{"formula": "SrScCuSeTe2", "sg": "Cmcm", "case": "(1 1 0) facet, 4.0 Å thick", "xc": "rev-vdW-DF2", "electron affinity [eV]": 4.15}
{"formula": "TiTa3Co7Cu", "sg": "P3m1", "case": "Ni(Co) center (next to 6 Co), 1 out of 21", "xc": "r²SCAN", "remark": "doubtful", "substitutional energy [eV]": -0.22}
{"formula": "SrCuBi", "sg": "P6_3/mmc", "case": "(11-20) facet, 6.9 Å thick", "xc": "HSE12", "electron affinity [eV]": 3.44}
{"formula": "NaYSSe", "sg": "R3m", "case": "(11-20) facet, 6.0 Å thick", "xc": "HSE", "theoretical minimum direct band gap [eV]": 2.480}
{"formula": "KAsSeO6", "sg": "P312", "case": "(11-20) facet, 4.8 Å thick", "xc": "MS-B86bl", "electron affinity [eV]": 3.18}
{"formula": "La3Ni3Ge2", "sg": "Cmcm", "case": "(010) surface, 10.3 Å film", "xc": "GGA-PBEsol", "density of states within about 0.2 eV of the Fermi energy [states/eV per atom]": 0.784}
{"formula": "Cu2HgSnTe4", "sg": "I-42m", "case": "S(Te) center, 1 out of 16", "xc": "PET-MAD-S 1.6 (machine-learned potential)", "substitutional energy [eV]": -0.18}
{"formula": "CaFeO2Cl", "sg": "C2/m", "measured": "volume = 16.21 Å³/atom (diffraction)", "xc": "r²SCAN", "remark": "not the ground state", "mean atomic volume [Å3/atom]": 16.3}
{"formula": "RhZnSn", "sg": "F-43m", "case": "(1 1 0) facet, 6.4 Å thick", "xc": "PET-OMAD-S (machine-learned potential)", "surface energy [J/m²]": 1.11}
{"formula": "Heusler DyPd2Pb", "xc": "PBEsol+U", "remark": "doubtful: the run may have ended in a false, metastable or unconverged electronic or spin state", "density of states within about 0.4 eV of the Fermi energy [states/eV per atom]": 1.286, "degree of spin polarisation around EF [%]": -61.25, "largest atomic spin magnetic moment [Bohr magnetons]": 4.373}
{"formula": "SrScPd2Al", "sg": "I-4m2", "case": "(1 0 0) facet, 4.3 Å thick", "xc": "HSE", "density of states within about 0.2 eV of the Fermi energy [states/eV per atom]": 0.727}
{"formula": "In3GaTe3Se", "case": "isolated sheet", "xc": "r²SCAN", "remark": "doubtful", "VBM depth below vacuum [eV]": 5.67}
{"formula": "Ca2IrCuN", "sg": "P4/mmm", "case": "neutral B(i) center, relative to the pure elements, supercell of 30 atoms", "xc": "PET-OMat-S (machine-learned potential)", "E_form [eV]": 0.99}
{"formula": "Ca4Nb4Sn3Ge", "sg": "Amm2", "xc": "r²SCAN", "formation energy from the elements [eV atom⁻¹]": -0.39}
{"formula": "Hf10ZrTiSn4Ge2", "sg": "Imm2", "xc": "vdW-DF2", "density of states within about 0.4 eV of the Fermi energy [states/eV per atom]": 0.588, "mixing energy relative to Hf5ZrSn2Ge and Hf5TiSn2Ge in the Amm2 structure [meV per atom]": 2.830}
{"formula": "AuGaSe2", "sg": "P4_2/m", "case": "As(Se) center, 1 out of 16", "xc": "r²SCAN", "theoretical widest band gap in the vicinity of the Fermi level [eV]": 1.439, "theoretical energy gap between occupied and unoccupied states [eV]": 0.777}
{"formula": "potassium tantalate", "sg": "C2/c", "case": "Ca(K) center, 1 out of 8", "xc": "GGA-PBEsol", "substitutional energy [eV]": -0.96}
{"formula": "ordered W0.625Mo0.375", "sg": "P4/mmm", "case": "neutral Vac(W) center (site 1 of 3), supercell of 32 atoms, under molybdenum-rich conditions", "xc": "PET-OMat-S (machine-learned potential)", "E_form [eV]": 3.04}
{"formula": "B19 MoRh", "sg": "Pmma", "case": "(001) surface, 14.3 Å film", "xc": "optB88-vdW", "density of states within about 0.2 eV of the Fermi energy [states/eV per atom]": 0.875}
{"formula": "Ca2NI", "sg": "P6_3/mmc", "case": "neutral Vac(I) center, 32-atom simulation cell", "xc": "r²SCAN", "total spin moment ms of the cell [Bohr magnetons]": 0.999, "largest atomic spin magnetic moment [Bohr magnetons]": 0.021}
{"formula": "Ag2SbAlTe4", "sg": "I-4", "case": "Zn(Ag) center (site 2 of 2), 1 out of 10", "xc": "LDA", "remark": "doubtful", "total spin moment ms of the cell [Bohr magnetons]": 0.000, "largest atomic spin magnetic moment [Bohr magnetons]": 0.000}
{"formula": "LaRhGa", "case": "(10-10) film, about 12 Å thick (on the ordered crystal's own axes), with Zr for the outermost La", "xc": "GGA-PBEsol", "density of states within about 0.2 eV of the Fermi energy [states/eV per atom]": 0.675}
{"formula": "AlSiP3", "sg": "Pnma", "case": "(0 0 1) facet, 12.1 Å thick", "xc": "GGA-PBEsol", "surface energy [J/m²]": 0.80}
{"formula": "Ga2AlPSb2", "sg": "Cm", "case": "Ge substituting for Sb, 1 in 10", "xc": "HSE", "theoretical widest band gap in the vicinity of the Fermi level [eV]": 1.114, "theoretical energy gap between occupied and unoccupied states [eV]": 0.000}